According to DFT (PBE), ordered Na0.25Li0.75H (Pmmm) (ε_biax = +0.75% in the (100) plane) (remark: without LO-TO splitting) has an ω_max(Γ) of 1104 1/cm. At the MACE-MPA-0 (machine-learned potential) level, Pb3SnS4 (Pm-3m) (remark: without LO-TO splitting) shows an ω_max(Γ) of 117 1/cm. At the DFT (PBEsol) level, hexagonal diamond Sn (remark: without LO-TO splitting) shows an ω_max(Γ) of 190 1/cm. In the lab, Sn (β-Sn, I41/amd) shows a highest zone-centre phonon of 132.5 cm⁻¹ (Γ5 mode, neutron scattering). According to PET-OMat-S (machine-learned potential), ordered NbAs0.25P0.75 (C2) (remark: without LO-TO splitting) has an ω_max(Γ) of 380 1/cm. At the DFT (PBEsol) level, Zn2SSe (R3m) (remark: without LO-TO splitting) shows an ω_max(Γ) of 301 1/cm. According to DFT (PBE), ordered In0.5Al0.5Sb (P-4m2) (shear strain of +3% between the [001] and [110] directions) (remark: without LO-TO splitting) has an ω_max(Γ) of 303 1/cm. According to EAM (force field), Ni2CoFe (I-4m2) (remark: without LO-TO splitting) has an ω_max(Γ) of 313 1/cm. According to DFT (PBE), cubic perovskite HgCsCl3 (+1.5% uniaxial deformation along [110]) (remark: without LO-TO splitting) has an ω_max(Γ) of 194 1/cm. According to r2SCAN+rVV10, 1T-HfS2 (P-3m1) (remark: without LO-TO splitting) has an ω_max(Γ) of 335 1/cm. Measurements on HfS2 (P-3m1) find a highest zone-centre phonon of 337.4 cm⁻¹ (1T, single crystal, 300 K, Raman scattering). According to DFT (PBEsol), sulvanite-type VCu3Se4 (remark: without LO-TO splitting) has an ω_max(Γ) of 346 1/cm. Measurements on VCu3Se4 (P-43m) find a highest zone-centre phonon of 345.8 cm⁻¹ (nanostructure, Raman at 633 nm). At the PET-OMat-S (machine-learned potential) level, 4H-Ge (+2.4% biaxial strain parallel to (0001), zero out-of-plane strain) (remark: without LO-TO splitting) shows an ω_max(Γ) of 265 1/cm. Measurements on unstrained Ge (diamond type, Fd-3m) find a highest zone-centre phonon of 301 cm⁻¹ (Raman scattering). At the AM05 level, NiAs-type MgS (remark: without LO-TO splitting) shows an ω_max(Γ) of 411 1/cm. In experiments on MgS (Fm-3m), the highest zone-centre phonon is 240 cm⁻¹ (infrared spectroscopy). At the r2SCAN meta-GGA level, ordered GeS0.5Se1.5 (C2) (-1.6% uniaxial deformation along [001]) (remark: without LO-TO splitting) shows an ω_max(Γ) of 365 1/cm. At the SevenNet-0 (machine-learned potential) level, PbCa3F8 (Pm-3m) (remark: without LO-TO splitting) shows an ω_max(Γ) of 372 1/cm. According to PET-OMAD-S (machine-learned potential), ordered Cd0.25Hg0.25Mg0.5Se (Pmm2) (remark: without LO-TO splitting) has an ω_max(Γ) of 275 1/cm. According to DFT (PBEsol), ScLa (P4/mmm) (ε_biax = +1% in the (001) plane) (remark: without LO-TO splitting) has an ω_max(Γ) of 167 1/cm.